First-principles data

When Ti2Co3NiSi4 (C222) is calculated with DFT-LDA (remark: doubtful: it includes the strain energy of another functional's geometry), the formation energy is -0.7 eV/atom.

We ran GAM on a neutral Ga-on-Zn antisite defect (Ga_Zn) in BaZnGa (Pnma) (24-atom cell, μi = μi(pure element)) (remark: doubtful: it includes the strain energy of another functional's geometry) and found that its energy of formation is -0.5 eV.

We ran r²SCAN on the (110) facet of WIr2Al (P4/mmm) (t_film = 6.0 Å) and found that its mean nearest-neighbour distance is 2.587 angstrom, its distance between the top and bottom atomic planes of the slab is 4.509 angstrom and its shortest interatomic contact is 2.533 angstrom.

When a neutral Al-on-Zr antisite defect (Al_Zr) in Sc2ZrAl6 (P6/mmm) (54-atom host supercell) is calculated with MS-B86bl, the mean density of states in a window of roughly ±0.4 eV centred on EF is 0.351 states/eV per atom.

We ran GGA-PBEsol on PbFe2SnO6 (Pmn21) (remark: not the ground state) and found that its magnetic moment is 0.7 Bohr magnetons per atom.

We ran PET-OMAD-S (machine-learned potential) on monoclinic zinc molybdate and found that its atomic volume is 11 A^3/atom. In experiments on ZnMoO4 (P-1), the volume is 14.27 Å³/atom (diffraction).

When the (10-10) surface of Ti2GaC MAX phase (P63/mmc) (7.9 Å film) is calculated with HSE, the E_vac − EF is 3.9 eV.

We ran PBEsol+SOC on a neutral Si monovacancy (V_Si) in low cristobalite (silica) (24-atom host supercell) and found that its net spin magnetic moment per cell is 4 μ_B, its maximum local spin moment is 0.772 μ_B and its maximum magnitude of the site-projected orbital moment is 0.002 μ_B.

We ran r²SCAN on AgIn2SbTe2 (Cmc21) and found that its atomic volume is 35 A^3/atom.

We ran r²SCAN+rVV10 on a sheet of SbS2 (C2/m) (2 layers) and found that its calculated Eg is 1.5 eV.

When Ni7RhPd2 (C2) is calculated with MACE-MPA-0 (machine-learned potential), the transverse sound velocity vt of the polycrystalline aggregate is 2.913 km s⁻¹ and the Debye temperature from elastic wave velocities is 420.5 K.

When a P dopant on a Se site (P_Se) (next to 2 Cd and 2 Hg) in Cd2HgSe2Te (Cm) (substituted fraction x = 1/12) is calculated with HSE (remark: doubtful: a missing or small moment may come from starting with too little spin, or none), the substitutional energy is 2.1 eV.

We ran HSE12s on a film, in (100) orientation, of Ag4Al3 (t_film ≈ 11 Å, surface ∥ parent {211}_cubic) and found that its E_vac − EF is 4.4 eV.

We ran HSE03 on the (010) surface of Fe5Ni (C2/m) (14.6 Å film) (remark: not the ground state) and found that its calculated Eg is 0.0 eV.

When the (100) facet of LaRu2SiAs (I4mm) (t_film = 10.5 Å) is calculated with SG4, the mean density of states in a window of roughly ±0.2 eV centred on EF is 0.561 states/eV per atom.

When a N dopant on an O site (N_O) in La3SnO (R-3m) (substituted fraction x = 1/7) is calculated with r²SCAN, the unit-cell edge length a is 7.166 angstrom, the unit-cell parameter c is 8.777 angstrom, the ⟨d⟩ from the doped site to its 6 NNs is 2.514 angstrom and the lattice volume change on a per-atom basis is 0.390 %.

When Pd substituting for Cu (site 1 of 4) in NiCu4Al2 (R3m) (6.25% Pd) is calculated with r²SCAN, the unit-cell edge length a is 2.656 angstrom, the unit-cell parameter c is 42.52 angstrom, the ⟨d⟩ from the doped site to its 12 NNs is 2.623 angstrom and the lattice volume change on a per-atom basis is 1.010 %.

When the (100) facet of ScCuSSe (C2/m) (t_film = 12.4 Å) is calculated with HSE, the mean nearest-neighbour distance is 2.390 angstrom, the distance between the top and bottom atomic planes of the slab is 10.38 angstrom and the shortest interatomic contact is 2.246 angstrom.

We ran r²SCAN+rVV10 on a neutral Ti vacancy in TiN3Cl3 (P-1) (28-atom cell) and found that its calculated maximum gap around the Fermi energy is 1.494 eV and its calculated HOMO-LUMO gap is 0.405 eV.

When the (001) facet of Sr2PtI (P21/m) (t_film = 9.0 Å) is calculated with GGA-PBEsol, the mean density of states in a window of roughly ±0.2 eV centred on EF is 0.445 states/eV per atom.

When Ta10W8CoRu (I4/mmm) is calculated with SevenNet-l3i5 (machine-learned potential), the transverse sound velocity vt of the polycrystalline aggregate is 1.776 km s⁻¹ and the Debye temperature from elastic wave velocities is 234.3 K.

We ran GGA-PBEsol on the (100) facet of GdOs2Si2 (I4/mmm) (t_film = 4.1 Å) and found that its E_surf is 2.5 J m⁻².

When MgCdHg4Zn2Te8 (Cm) is calculated with r²SCAN, the atomic volume is 34 A^3/atom.

We ran GGA-PBEsol on Pt6Ni5Zn (Immm) and found that its lowest zone-center optical phonon frequency (negative if imaginary) is 80.75 cm⁻¹.

We ran WC on a Ni dopant on a Cu site (Ni_Cu) (site 2 of 2) in Cu6InSn (P-6m2) (substituted fraction x = 1/18) (remark: doubtful) and found that its mean density of states in a window of roughly ±0.4 eV centred on EF is 0.308 states/eV per atom.

When MgPb3S3Se (Amm2) is calculated with HSE, the calculated Eg is 0.8 eV.

When a film, in (11-20) orientation, of MgCuAs (about 8 Å thick, orientation given in the ordered crystal's axes, with mercury in place of the outermost magnesium) is calculated with r²SCAN, the ionization energy is 4.9 eV.

When a N dopant on an O site (N_O) in Sr2Ti2AsSbOF2 (I4mm) (substituted fraction x = 1/4) is calculated with r²SCAN, the mean density of states in a window of roughly ±0.4 eV centred on EF is 0.347 states/eV per atom.

When the (11-20) facet of BaCu (R-3m) (t_film = 8.7 Å) is calculated with r²SCAN+SOC, the mean density of states in a window of roughly ±0.2 eV centred on EF is 0.679 states/eV per atom.

When a P dopant on an O site (P_O) in LiFeC2O6 (R-3) (substituted fraction x = 1/24) is calculated with HSE (remark: not the ground state), the calculated HOMO-LUMO gap is 0.712 eV, the net spin magnetic moment per cell is 17 μ_B and the maximum local spin moment is 4.215 μ_B.

We ran HSE on a film, in (110) orientation, of iron tetraphosphide (FeP4) (thickness ≈ 9 Å, Sb substituted for the outermost P) and found that its ionization energy is 5.0 eV.

We ran r²SCAN+rVV10 on a Pt dopant on a Ca site (Pt_Ca) in lime (calcium oxide) (substituted fraction x = 1/16) and found that its calculated maximum gap around the Fermi energy is 1.437 eV and its calculated HOMO-LUMO gap is 1.437 eV. In experiments on undoped CaO (Fm-3m), the band gap is 7.0 eV.